LaBiAl2O6 (Fm-3m), lattice fixed to that of LaYAl2O6 by SevenNet-l3i5 (machine-learned potential) => bulk modulus 212 GPa
MgHg2BeS4 (P3m1) by MACE-MPA-0+D3(BJ) (machine-learned potential) => bulk modulus 61 GPa
CoFe (Pm-3m) by MACE-MPA-0 (machine-learned potential) => bulk modulus 212 GPa; vs experiment: bulk modulus 188 GPa (300 K)
NbMo (Pm-3m) by DFT (PBEsol) => bulk modulus 232 GPa
CdHgZn2S4 (P3m1), P3m1 order with 30% unlike pairs by Stillinger-Weber (force field) => bulk modulus 82 GPa
Zr3TaC4 (Pm-3m) by DFT (r2SCAN) => bulk modulus 257 GPa
Ni (nickel) by DFT (PBEsol) => bulk modulus 229 GPa; vs experiment: bulk modulus 183 GPa (polycrystal, 293 K)
CsTlPtCl3Br3 (R3m) by DFT-LDA => bulk modulus 24 GPa
CdHgSeTe (P3m1) by Stillinger-Weber (force field) => bulk modulus 47 GPa
ZrMo2Cr (P2/m) by DFT (PBE) => bulk modulus 194 GPa
antiperovskite Sc3BIn (Pm-3m) by DFT (PBE) (remark: doubtful: differences from other cells or methods may come from unequal k-meshes, smearings or other settings) => bulk modulus 78 GPa
InBAsP (Pmm2) by PET-OMat-S (machine-learned potential) => bulk modulus 81 GPa
Ti8Si5Ge3 (C2/m) by MACE-MPA-0 (machine-learned potential) (remark: doubtful) => bulk modulus 114 GPa
rutile SnO2 (P42/mnm) by DFT-LDA => bulk modulus 207 GPa; vs experiment: bulk modulus 218 GPa (cassiterite, isothermal)
Hf2NbTiSi4 (Pm) by SevenNet-0 (machine-learned potential) => bulk modulus 156 GPa
GeSi7 (P-43m) by DFT (PBE) => bulk modulus 85 GPa
L12 Au3Cu by optB88-vdW => bulk modulus 143 GPa
Ti3WGe3Si5 (P2) by PET-OMAD-S (machine-learned potential) => bulk modulus 148 GPa
HfCo3 (R-3m) by PET-OMat-S (machine-learned potential) => bulk modulus 156 GPa
cubic calcium titanate (Pm-3m) by rigid-ion Morse (force field) => bulk modulus 178 GPa; vs experiment: CaTiO3 (perovskite, Pnma): bulk modulus 177 GPa (isotropic aggregate)
InN (indium nitride) (P63/mmc) by DFT (PBEsol) => bulk modulus 168 GPa; vs experiment: InN (wurtzite, P63mc): bulk modulus 140 GPa (X-ray)
HfTiS4 (Cmmm) by MACE-MPA-0 (machine-learned potential) => bulk modulus 83 GPa
CoPtPdNi (P4mm) by PET-OMat-S (machine-learned potential) => bulk modulus 170 GPa
Li2AgF3 (P63/mcm) by WC => bulk modulus 68 GPa